DFT results

PBE0@PBE predicts that orthorhombic ZnMg₂O₃ [No. 71] (+4.5% biaxial strain in the (001) plane) has a calculated band gap of 5.00 eV. MACE-MPA-0 (machine-learned potential) predicts that tetragonal Ti₂MgCaP₄ [No. 123] has a lowest optical phonon at the zone centre (negative if imaginary) of -131.5 cm⁻¹. HSEsol predicts that trigonal carborundum (SiC) [No. 156] has a calculated smallest direct gap of 3.203 eV. In experiments on SiC (3C, F-43m), the smallest direct gap is 5.8 eV (X5v-X1c critical point transition, assigned with band calculation, reflectivity). PBE gives rhombohedral AlSc₂Y₂N₅ [No. 160] a density of 4.970 g/cm³, a mean distance to the nearest neighbour of 2.282 Å, a lattice constant a of 3.263 Å, a lattice constant c of 39.65 Å and a mean distance from the Al site to its 6 nearest neighbours of 2.192 Å. EAM (force field) gives rhombohedral MoW₆ [No. 148] (+1.5% biaxial strain in the (0001) plane) an energy relative to the unstrained cell of 12.00 meV/atom and a mean in-plane stress, positive in tension of 7.969 GPa. rVV10 gives tetragonal Pb₂CuCdO₄ [No. 107] a volume of 17.4 Å³/atom. PBE+U predicts that VHfF7 [P21] has a volume of 14.7 Å³/atom. LDA predicts that trigonal platinum ditelluride (PtTe₂) [No. 164] (at 1.5 GPa) (remark: doubtful) has a mean Fermi velocity of 5.979 10⁵ m/s. MEAM (force field) predicts that monoclinic Ni₈CoFe₂Mn [No. 12] (remark: without LO-TO splitting) has a highest zone-center phonon frequency of 307 cm-1. CHGNet 0.3.0 (machine-learned potential) gives tetragonal barium ferroniobate (Ba₂FeNbO₆) [No. 123] (+3% uniaxial strain along [100]) (remark: not the ground state) an energy relative to the unstrained cell of 6.920 meV/atom and a uniaxial stress, positive in tension of 5.210 GPa. PET-OMat-S (machine-learned potential) gives tetragonal SnZrPb₂O₆ [No. 123] (at 9 GPa) a volume of 13.6 Å³/atom. PBEsol gives orthorhombic TiZnCu₂S₄ [No. 31] a volume of 18.4 Å³/atom. PBE0 gives tetragonal TiSnPb₂O₆ [No. 123] a calculated band gap of 3.78 eV. PBE predicts that orthorhombic SnPbSSe [No. 25] (-2.25% biaxial strain in the (001) plane) (remark: without LO-TO splitting) has a highest zone-center phonon frequency of 169 cm-1. r2SCAN predicts that 2H-metallic silver (-0.75% biaxial strain in the (11-20) plane) (remark: doubtful: the k-mesh, or the interpolation on it, may be too coarse) has an energy relative to the unstrained cell of 0.972 meV/atom and a mean in-plane stress, positive in tension of -1.189 GPa. LDA gives rhombohedral MgSrI₄ [No. 166] a calculated smallest direct gap of 2.022 eV. HSE06 gives orthorhombic dicesium oxide (Cs₂O) [No. 62] a calculated smallest direct gap of 2.796 eV. In the lab, Cs2O (R-3m) shows a smallest direct gap of 2.2 eV (powder, 4.2 K, optical absorption). HSE06@PBE gives orthorhombic HfLaNO₂ [No. 51] a calculated band gap of 2.50 eV. Measurements on HfLaNO2 (Pnma) find a band gap of 3.35 eV. PBEsol gives monoclinic AlGaLi₂O₄ [No. 12] (-1.5% biaxial strain in the (010) plane) a volume of 8.3 Å³/atom. revTPSS predicts that Li2TaAsO6 [R-3] (on the lattice of Li2TaNbO6) has a hole mass (harmonic mean over directions) of 5.753 m_e. mBJ gives orthorhombic Sn₃HfO₈ [No. 21] (-2.25% biaxial strain in the (001) plane) a mean electron effective mass of 0.43 m_e. rigid-ion Morse (force field) predicts that trigonal SnTiSi₂O₈ [No. 143] (at 1.5 GPa) has a volume of 19.1 Å³/atom. revPBE predicts that TlAlAs2 [P4/mmm] (at 1.5 GPa) has a volume of 23.2 Å³/atom. SevenNet-l3i5 (machine-learned potential) gives cubic strontium titanium trioxide (+1.5% uniaxial strain along [111]) an energy relative to the unstrained cell of 2.084 meV/atom and a uniaxial stress, positive in tension of 3.623 GPa.